First-principles data

β-As2Te3 in R-3m, #166, +1.6% biaxial strain in the (0001) plane, other dimensions held by LDA => lowest Γ-point phonon frequency excluding acoustic modes (imaginary reported as negative) 31.74 1/cm
BiNbSi in P4/nmm, #129 by r2SCAN+SOC => E_form -0.2 eV atom⁻¹
O4SiSn in P2/c, #13 by rigid-ion Morse (force field) => atomic volume 10 Å^3/atom
Ga4NAs2P in P3m1 by PBEsol => E_form -0.2 eV atom⁻¹
Al3W in Pmm2, #25 by HSE06 => N(E) within ~0.2 eV of EF 0.252 states/eV per atom, average electron speed at the Fermi level 6.333 10⁵ m/s
Ag2H6LiRh in Fm-3m, #225 by r2SCAN+D3(BJ)-ATM => conduction-band effective mass 0.81 m0
CaGa2NiPt in I-4m2, #119 by r2SCAN => N(E) within ~0.2 eV of EF 0.470 states/eV per atom, unscreened plasma energy averaged over polarisation directions 4.428 eV, in-plane Drude plasma frequency 4.054 eV, bare c-axis plasma frequency ωp,c 5.094 eV, ⟨ρλ⟩ (orientational average) 14.62 10⁻¹⁶ Ω m², ρλ figure of merit for basal-plane transport 15.22 10⁻¹⁶ Ω m²
CdF6He2Ti in Fm-3m, #225 by r2SCAN (remark: without LO-TO splitting) => highest-frequency Γ mode without LO–TO splitting 664 1/cm
AgV5 in P2/m, #10 by LDA => N(E) within ~0.4 eV of EF 1.058 states/eV per atom
SSn in P3m1, #156, -0.75% biaxial strain in the (0001) plane by LDA (remark: doubtful: it relaxed to a cell whose proportions differ from the given one's by over 8%) => total energy per atom referenced to zero strain 0.642 meV per atom, mean biaxial stress (tension positive) -0.583 GPa
Ca6S4Se in C2/m, #12 by r2SCAN+D4 (remark: doubtful) => harmonic average of the effective mass of holes over crystal directions 1.862 m0
C6Si4TaTi in P3m1, #156 by HSE06 => calculated band gap Eg 0.0 eV
YTeH in P63/mmc by LDA => lowest Γ-point phonon frequency excluding acoustic modes (imaginary reported as negative) 101.0 1/cm
Pb5S2Se3 in I4/mmm, #139, -1.5% biaxial strain in the (001) plane by PBEsol => atomic volume 27 Å^3/atom
OsIn3 in P42/mnm by mBEEF => calculated band gap Eg 0.7 eV
CGe3Si3Sn in R3m, #160 by r2SCAN => lowest Γ-point phonon frequency excluding acoustic modes (imaginary reported as negative) 63.29 1/cm
CdHfZn in I4mm, #107 by PBEsol => ΘD (elastic) 262.8 K
CsRhTe2 in R-3m, #166 by PET-MAD-S 1.6 (machine-learned potential) => elastic stiffness constant C44 21.39 GPa, VRH Poisson's ratio 0.285, longitudinal acoustic velocity (polycrystalline average) 3.168 km s⁻¹, transverse wave speed cT in a polycrystalline solid 1.736 km s⁻¹, ΘD (elastic) 183.4 K
CrMo2W in F-43m, #216, -2.25% biaxial strain in the (001) plane by LAK => atomic volume 15 Å^3/atom
AgIrS2 in P-3m1, #164 by r2SCAN+D3(BJ)-ATM => atomic volume 17 Å^3/atom
CCoV2 in R3m, #160 by PET-OMat-S (machine-learned potential) => lowest Γ-point phonon frequency excluding acoustic modes (imaginary reported as negative) 114.1 1/cm
Cl2Fe2OS2Sr2 in I4/mmm, #139, +2% uniaxial strain along [001] by PBEsol+DMFT => largest persistent d-electron local moment in the paramagnet 3.831 μ_B, instantaneous d-shell moment (maximum over sites) 3.855 μ_B
Au2In7Sn in P1 by PBEsol => frequency of the highest optical mode at Γ in the computed cell 143.3 1/cm
Si2Sr in P6_3/mmc, #194 by OFR2 => E_form -0.4 eV atom⁻¹; vs experiment: Si2Sr (I41/amd): formation enthalpy = -120.9 kJ/mol (298 K, Knudsen effusion mass spectrometry and weight loss)